Simulation summary

Q: What does r2SCAN give for ZnCu2SiS4 (space group Pmn21)?
A: The unit cell dimension a is 7.312 Å, the lattice parameter b is 6.410 Å, the length of lattice vector c is 6.115 Å, the theoretical density is 4.042 g cm⁻³ and the mean nearest-neighbour distance is 2.199 Å.
When it is measured, a = 7.437, b = 6.4, c = 6.139 Å (296 K, diffraction, on the paper's own axes) and the density is 3.94 g/cm³ (orthorhombic).

Q: What does r2SCAN give for tetragonal N₃Ta₄ (space group I4/mmm) (+1.6% uniaxial strain along [001])?
A: The unit cell dimension a is 4.367 Å, the length of lattice vector c is 8.714 Å, the theoretical density is 15.31 g cm⁻³, the mean nearest-neighbour distance is 2.182 Å, the shortest Ta nearest-neighbour distance is 2.179 Å and the maximum first-shell Ta–neighbour separation r_max is 2.341 Å.

Q: What does r2SCAN give for trigonal Cd₄SSeTe₂ (space group P3m1)?
A: The unit cell dimension a is 4.444 Å, the length of lattice vector c is 14.51 Å, the theoretical density is 5.459 g cm⁻³ and the mean nearest-neighbour distance is 2.682 Å.

Q: What does r2SCAN give for hexagonal FeInO₃ (at 9 GPa) (remark: not the ground state)?
A: The unit cell dimension a is 3.311 Å, the length of lattice vector c is 11.97 Å, the theoretical density is 6.389 g cm⁻³, the mean nearest-neighbour distance is 1.986 Å, the shortest Fe nearest-neighbour distance is 1.912 Å and the maximum first-shell Fe–neighbour separation r_max is 1.970 Å.
In the lab, FeInO3 (P63/mmc) at ambient pressure shows a = 3.326, c = 12.191 Å (298 K, synchrotron X-ray powder diffraction).

Q: What does PBEsol give for rhombohedral Ga₂InN₄Sc (space group R3̄m) (-2.4% biaxial strain in the (0001) plane)?
A: The unit cell dimension a is 3.046 Å, the length of lattice vector c is 30.57 Å, the theoretical density is 7.204 g cm⁻³, the mean nearest-neighbour distance is 2.146 Å, the shortest Sc nearest-neighbour distance is 2.181 Å and the maximum first-shell Sc–neighbour separation r_max is 2.181 Å.

Task: estimate the r2SCAN result for rhombohedral C₂SiZr (space group R3m).
Answer: unit cell dimension a 3.315 Å, length of lattice vector c 33.64 Å, theoretical density 4.462 g cm⁻³ and mean nearest-neighbour distance 1.988 Å

Task: estimate the HSE06 result for tetragonal LiO₄RbW (space group I4̄) (-1.2% uniaxial strain along [001]).
Answer: unit cell dimension a 5.807 Å, length of lattice vector c 7.930 Å, theoretical density 4.226 g cm⁻³, mean nearest-neighbour distance 1.968 Å, shortest Rb nearest-neighbour distance 2.992 Å and maximum first-shell Rb–neighbour separation r_max 3.516 Å

Task: estimate the r2SCAN result for MoMn2Al (space group Fm-3m) (remark: doubtful).
Answer: unit cell dimension a 6.141 Å, theoretical density 6.678 g cm⁻³ and mean nearest-neighbour distance 2.659 Å

Task: estimate the r2SCAN result for CdHg3Te4 (space group I-42m) (at 1 GPa).
Answer: unit cell dimension a 6.517 Å, length of lattice vector c 13.04 Å, theoretical density 7.343 g cm⁻³, mean nearest-neighbour distance 2.820 Å, shortest Te nearest-neighbour distance 2.817 Å and maximum first-shell Te–neighbour separation r_max 2.824 Å

Task: estimate the PBEsol result for hexagonal AuBa₂P₂Pd (space group P6̄m2) (at 6 GPa).
Answer: unit cell dimension a 4.178 Å, length of lattice vector c 8.922 Å, theoretical density 7.879 g cm⁻³, mean nearest-neighbour distance 2.687 Å, shortest Ba nearest-neighbour distance 3.236 Å and maximum first-shell Ba–neighbour separation r_max 3.335 Å

Q: What does r2SCAN give for tetragonal AlInS₂ (space group I4/mcm)?
A: The unit cell dimension a is 7.906 Å, the length of lattice vector c is 5.841 Å, the theoretical density is 3.747 g cm⁻³ and the mean nearest-neighbour distance is 2.423 Å.

Q: What does r2SCAN give for cubic AlNiPdTi (space group F4̄3m)?
A: The unit cell dimension a is 6.046 Å, the theoretical density is 7.213 g cm⁻³ and the mean nearest-neighbour distance is 2.618 Å.

Q: What does r2SCAN give for tetragonal tantalum arsenide (TaAs) (space group I4₁md) (+0.5% uniaxial strain along [001])?
A: The unit cell dimension a is 3.434 Å, the length of lattice vector c is 11.80 Å, the theoretical density is 12.21 g cm⁻³, the mean nearest-neighbour distance is 2.614 Å, the shortest Ta nearest-neighbour distance is 2.614 Å and the maximum first-shell Ta–neighbour separation r_max is 2.618 Å.
Experiment gives unstrained TaAs (body-centered tetragonal, I41md) a = 3.435, c = 11.641 Å.

Q: What does r2SCAN give for tetragonal Ge₂O₈ScTa (space group I4̄)?
A: The unit cell dimension a is 4.796 Å, the length of lattice vector c is 10.43 Å, the theoretical density is 6.912 g cm⁻³ and the mean nearest-neighbour distance is 1.823 Å.

Q: What does PBEsol give for rhombohedral Pb₂S₃SeSn₂ (space group R3m)?
A: The unit cell dimension a is 4.150 Å, the length of lattice vector c is 40.62 Å, the theoretical density is 6.799 g cm⁻³ and the mean nearest-neighbour distance is 2.907 Å.

Q: What does r2SCAN+rVV10 give for monoclinic S₅SeSn₂Zr (space group Cm)?
A: The unit cell dimension a is 13.64 Å, the lattice parameter b is 3.682 Å, the length of lattice vector c is 8.833 Å, the theoretical density is 4.409 g cm⁻³, the mean nearest-neighbour distance is 2.568 Å and the β angle of the conventional unit cell is 105.4 deg.

Q: What does r2SCAN give for rhombohedral AsBInN (space group R3m)?
A: The unit cell dimension a is 3.469 Å, the length of lattice vector c is 17.20 Å, the theoretical density is 5.962 g cm⁻³, the mean nearest-neighbour distance is 1.838 Å, the shortest In nearest-neighbour distance is 2.171 Å and the maximum first-shell In–neighbour separation r_max is 2.171 Å.

Q: What does PBEsol give for tetragonal BaGeMg₄Si₂ (space group P4/mmm)?
A: The unit cell dimension a is 4.591 Å, the length of lattice vector c is 8.556 Å, the theoretical density is 3.345 g cm⁻³ and the mean nearest-neighbour distance is 2.754 Å.

Q: What does r2SCAN give for MgCd3Se2Te2 (space group Cmm2)?
A: The unit cell dimension a is 8.934 Å, the lattice parameter b is 8.939 Å, the length of lattice vector c is 6.291 Å, the theoretical density is 5.122 g cm⁻³ and the mean nearest-neighbour distance is 2.678 Å.

Q: What does r2SCAN give for cubic C₄CuGaN₄ (space group P4̄3m)?
A: The unit cell dimension a is 5.811 Å, the theoretical density is 2.009 g cm⁻³, the mean nearest-neighbour distance is 1.311 Å and the average nearest-neighbor distance for nitrogen atoms is 1.154 Å.
When it is measured, a = 5.729 Å (X-ray powder diffraction).

Q: What does HSE06 give for trigonal germanium disulfide (GeS₂) (space group P3₁21) (-1.5% biaxial strain in the (0001) plane)?
A: The unit cell dimension a is 5.825 Å, the length of lattice vector c is 7.040 Å, the theoretical density is 3.293 g cm⁻³, the mean nearest-neighbour distance is 2.225 Å, the shortest Ge nearest-neighbour distance is 2.225 Å and the maximum first-shell Ge–neighbour separation r_max is 2.234 Å.
Measurements on unstrained GeS2 (phase not stated) find a density of 2.94 g/cm³ (287 K).

Q: What does r2SCAN+rVV10 give for TlF (space group P4/nmm) (at 1.5 GPa)?
A: The unit cell dimension a is 3.593 Å, the length of lattice vector c is 5.989 Å, the theoretical density is 9.595 g cm⁻³, the mean nearest-neighbour distance is 2.416 Å, the shortest F nearest-neighbour distance is 2.416 Å and the maximum first-shell F–neighbour separation r_max is 2.663 Å.
Measurements on TlF (P4/nmm) at ambient pressure find a = 3.783, c = 6.123 Å (diffraction). Measurements on TlF (Pbcm) at ambient pressure find a density of 8.36 g/cm³ (293 K).

Task: estimate the r2SCAN result for orthorhombic CaCu₂In (space group Pmma).
Answer: unit cell dimension a 5.151 Å, lattice parameter b 4.101 Å, length of lattice vector c 7.226 Å, theoretical density 6.135 g cm⁻³, mean nearest-neighbour distance 2.657 Å and mean separation ⟨d⟩ between calcium and its 13 closest neighbors 3.197 Å

Q: What does r2SCAN give for tetragonal Co₅MnPt₂ (space group I4/mmm)?
A: The unit cell dimension a is 5.225 Å, the length of lattice vector c is 7.384 Å, the theoretical density is 12.19 g cm⁻³ and the mean nearest-neighbour distance is 2.612 Å.